{"compound": "YRh2", "space_group": "Fd-3m", "method": "r2SCAN meta-GGA", "volume [A^3/atom]": 17.6, "measured": "volume = 17.49 Å³/atom (diffraction)"}
{"compound": "CuAsS2", "space_group": "Pnma, No. 62", "method": "r2SCAN meta-GGA", "volume [A^3/atom]": 19.5}
{"compound": "Ca2VWO6", "space_group": "P21/c", "method": "r2SCAN+U", "volume [A^3/atom]": 11.7}
{"compound": "Al3B8", "space_group": "Fmmm", "method": "r2SCAN meta-GGA", "volume [A^3/atom]": 8.9}